Calculated properties

Compound & Space group & Case & lab value & Theory & Result \\
\hline
Mg2TiSnO6 & R3, No. 146 & -1.2% biaxial strain in the (10-10) plane & - & GGA-PBEsol & me* 0.80 m0 \\
ordered ScGa0.5Al0.5O3 & P-6m2, No. 187 & -3.6% biaxial strain in the (0001) plane & - & GGA-PBEsol & ε⊥ (normal to the (0001) plane) 3.396 % \\
TiSnSe4 & - & sheet, -0.8% biaxial strain in its plane & - & GGA-PBE & vacuum work function 5.75 eV \\
NiCu & Cmmm, No. 65 & - & - & WC & volume per atom 10.9 Å^3/atom \\
MnPd5Ni6 & P4/mmm, No. 123 & - & - & MACE-MPA-0 (machine-learned potential) & E_form 0.01 eV per atom \\
NbMoCo6 & P-6m2, No. 187 & - & - & GGA-PBE & magnetic moment per atom 0.25 Bohr magnetons per atom \\
CsCl-type RhAl & - & at 10 GPa & - & GGA-PBE & DOS within ~0.2 eV of EF 0.253 states/eV per atom; mean carrier speed at the Fermi energy 5.905 10⁵ m/s \\
ordered InP0.6As0.4 & R3m, No. 160 & at 3 GPa & - & GGA-PBEsol & volumetric strain -4.257 % \\
Janus SnSSe & P3m1 & -1.5% biaxial strain in the (0001) plane & SnSSe (alloy, P-3m1): band gap = 1.59 eV (nanostructure, diffuse reflectance) & LDA & calculated bandgap 0.61 eV \\
InGaAl4N6 & Cm, No. 8 & - & - & GGA-PBE & me* 0.24 m0 \\
Sr2SnNbO6 & P4/mmm, No. 123 & - & - & r²SCAN & DOS within ~0.2 eV of EF 0.338 states/eV per atom \\
MnS & I-4m2, No. 119 & - & MnS (Fm-3m): ordered moment = 4.54 μB (for Mn, at 4.2 K, by neutron diffraction) & SCAN & largest on-site spin moment 4.252 μ_B \\
Cr3SnN & R-3m, No. 166 & -3% biaxial strain in the (11-20) plane, other dimensions held & - & MS2 & magnetic moment per atom 0.00 Bohr magnetons per atom \\
Mg4H2O5 & P-3m1, No. 164 & +1.5% uniaxial strain along [1-100] & - & PBE+D3(BJ) & calculated bandgap 4.34 eV \\
KScZr2O6 & Pmm2, No. 25 & on the lattice of KScTi2O6 & - & GGA-PBE & ⟨dNN⟩ 2.036 Å; avg. NN distance at the Zr site (5 neighbors) 1.984 Å \\
low quartz (SiO2) & - & - & shear modulus = 45 GPa (quartz, isotropic polycrystalline average), Young's modulus = 95.6 GPa (single crystal, Hill average of measured single-crystal constants) & PET-OMAD-S (machine-learned potential) & VRH shear modulus G 40.75 GPa; Young's modulus E in the Hill approximation 87.54 GPa; ΔE relative to P41212 -0.20 meV per atom \\